Computed values

DFT (PBEsol) predicts that CO2 phase V (compare: structure) has a volume in PBEsol of 7.59 Å³ per atom and a formation energy in PBEsol of -1.028 eV per atom. Experimentally, CO2 (Pa-3) has a volume of 14.82 Å³/atom (150 K, diffraction).
DFT (PBEsol) predicts that Ge2SiO6 (P4_2/mnm) (compare: mixture) has a volume in PBEsol of 8.88 Å³ per atom and a formation energy in PBEsol of -2.077 eV per atom.
DFT (PBEsol) predicts that Bi2O3 (P63mc) (compare: structure) has a volume in PBEsol of 14.92 Å³ per atom and a formation energy in PBEsol of -1.215 eV per atom. In experiments on Bi2O3 (P-421c), the volume is 16.91 Å³/atom (diffraction). In experiments on Bi2O3 (P21/c), the formation enthalpy is -571 kJ/mol, or -1.18 eV/atom (298 K).
DFT (PBEsol) predicts that CeIr2 (Fd-3m) (compare: elements) has a volume in PBEsol of 17.77 Å³ per atom, a formation energy in PBEsol of -0.723 eV per atom and a largest moment on an atom in PBEsol of 0.00 μB.
DFT (PBEsol) gives CsRbAu2 (R-3m) (compare: mixture) a volume in PBEsol of 42.66 Å³ per atom and a formation energy in PBEsol of -0.070 eV per atom.
DFT (PBEsol) predicts that YPt4In (F-43m) (compare: mixture) has a volume in PBEsol of 17.87 Å³ per atom and a formation energy in PBEsol of -0.803 eV per atom.
DFT (PBEsol) predicts that Ba3CS (P-1) (compare: mixture) has a volume in PBEsol of 37.60 Å³ per atom, a formation energy in PBEsol of -0.811 eV per atom and a largest moment on an atom in PBEsol of 0.00 μB.
DFT (PBEsol) gives NdTm4OsTe4 (Cm) (compare: mixture) (remark: 4f levels left out) a volume in PBEsol of 27.55 Å³ per atom and a formation energy in PBEsol of -1.043 eV per atom.